First-principles data

formula & symmetry & functional & remark & result & experimental value \\
\hline
trigonal GeIr$_{2}$O$_{6}$ & P$\bar{3}$1m, #162 & r²SCAN & the magnetic order is undecided & largest local moment 0.49 Bohr magnetons; saturation magnetic polarisation J$_{s}$ 0.21 T; abs((N_↑ − N_↓)/(N_↑ + N_↓)) at E$_{F}$ 100 %; energy of the lowest non-ferromagnetic order relative to the ferromagnetic state 1 meV per magnetic atom & - \\
triclinic Fe$_{5}$AsN$_{4}$ & P1, #1 & r2SCAN+rVV10 & - & formation energy from the elements -0.1 eV/atom & - \\
cubic MoMn(331) slab & Fd$\bar{3}$m, #227 & PBEsol & - & surface energy σ 3.2 J/m2 & - \\
cubic RuSe$_{2}$(110) slab & - & r2SCAN+rVV10 & - & surface energy σ 1.6 J/m2 & - \\
monoclinic TlGeSe$_{3}$ & Cc, #9 & r2SCAN+rVV10 & - & calculated density 5.97 g/cm3; energy relative to competing phases 5 meV/atom; cohesive energy 3.26 eV/atom & - \\
cubic SrF$_{2}$ & - & r2SCAN+rVV10 & - & formation energy from the elements -4.3 eV/atom & formation enthalpy -4.205 eV/atom (298 K, experimental value from the JANAF tables) \\
monoclinic NaMgScWO$_{6}$ & P2$_{1}$, #4 & r²SCAN & - & volume per atom 11 Å³/atom & - \\
orthorhombic Fe$_{9}$Ga$_{7}$(010) slab & Cmmm, #65 & r²SCAN & - & surface energy σ 1.5 J/m2 & - \\